DFT results

formula  symmetry  theory  atomic volume [Å³/atom]  experiment
gold (Au)  Im$\bar{3}$m, no. 229  revPBE  18.6  Au (Fm-3m): volume 16.96 Å³/atom (diffraction)